Within mTASK, the AgGaTe₃Zn (010) surface (No. 8) (10.8 Å film) is found to have a valence band maximum below the vacuum level of 5.21 eV.
Within GGA-PBEsol, the CuHfS₃Tl (110) surface (No. 63) (10.6 Å film) is found to have a valence band maximum below the vacuum level of 5.06 eV.
Within HSE03, the AlO₄W (110) surface (No. 12) (4.8 Å film) is found to have a valence band maximum below the vacuum level of 5.57 eV.
Within r²SCAN+D3(BJ)-ATM, a tellurium substitutional on sulfur (TeS) (site 1 of 3) in a sheet of Hf₂Pt₂S₃Se₅ (1 in 9) is found to have a valence band maximum below the vacuum level of 5.89 eV.
The (100) surface of Ba2HfS2Se2 (I4/mmm) (4.9 Å film) was studied in r²SCAN, where its valence band maximum below the vacuum level equals 4.92 eV.
Within GGA-PBEsol, the Fr₂Se (110) surface (No. 225) (11.9 Å film) is found to have a valence band maximum below the vacuum level of 3.09 eV.
Within v2-sregTM, an ultrathin sheet of Fe₂Ga₂S₅ (No. 164) (2 layers) (remark: not the ground state) is found to have a valence band maximum below the vacuum level of 4.35 eV.
Within HISS, the FeSbSe (010) surface (No. 14) (9.0 Å film) is found to have a valence band maximum below the vacuum level of 4.81 eV.
An ultrathin sheet of Re₂SSeTe₂ was studied in r²SCAN, where its valence band maximum below the vacuum level equals 5.16 eV.
Within HSE, the (10-11) surface of MgHfO3 (R-3) (13.1 Å film) is found to have a valence band maximum below the vacuum level of 7.31 eV.
Within HISS, the As₂Ga₃In₂Sb₃ (100) surface (No. 44) (8.6 Å film) is found to have a valence band maximum below the vacuum level of 5.12 eV.
Within r²SCAN+D4, an ultrathin sheet of antimonselite (Sb₂Se₃) (2 layers) is found to have a valence band maximum below the vacuum level of 5.18 eV. As measured, Sb2Se3 (orthorhombic, Pbnm setting, Pnma) has an ionisation energy of 5.13 eV ((100) face, XPS valence band edge and secondary electron cut-off).
the MgO₂Sn (100) surface (No. 40) (14.5 Å film) was studied in HSE, where its valence band maximum below the vacuum level equals 4.91 eV.
the Cd₃SeTe₄Zn₂ (100) surface (No. 119) (4.4 Å film) was studied in BEEF-vdW, where its valence band maximum below the vacuum level equals 5.47 eV.
Within HISS, the (001) surface of GaAlP2 (P21/m) (6.4 Å film) is found to have a valence band maximum below the vacuum level of 6.35 eV.
Within r²SCAN, an ultrathin sheet of Mo₂Se₃Te₃W (remark: doubtful) is found to have a valence band maximum below the vacuum level of 5.04 eV.
the Ag₂KO₄V (100) surface (No. 121) (5.8 Å film) was studied in HSE, where its valence band maximum below the vacuum level equals 5.86 eV.
the H₆IrK₂Na (110) surface (No. 225) (5.7 Å film) was studied in GGA-PBEsol, where its valence band maximum below the vacuum level equals 3.94 eV.
Within HSE, the CdHgTe₂ (11-20) surface (No. 156) (6.9 Å film) is found to have a valence band maximum below the vacuum level of 5.76 eV.
Within PBEsol+D3(BJ), the AlGaInP₃ (110) surface (No. 36) (11.6 Å film) is found to have a valence band maximum below the vacuum level of 5.38 eV.
Within r²SCAN, the Cs₃H₆Ir (110) surface (No. 225) (12.7 Å film) is found to have a valence band maximum below the vacuum level of 3.18 eV.
Within v2-sregTM, the BiCaMg (100) surface (No. 139) (4.5 Å film) is found to have a valence band maximum below the vacuum level of 3.62 eV.
Within HSE, the MoN₃Y (001) surface (No. 15) (5.8 Å film) is found to have a valence band maximum below the vacuum level of 5.87 eV.
The (11-20) surface of PdZnF6 (R-3) (5.0 Å film) was studied in r²SCAN, where its valence band maximum below the vacuum level equals 8.91 eV.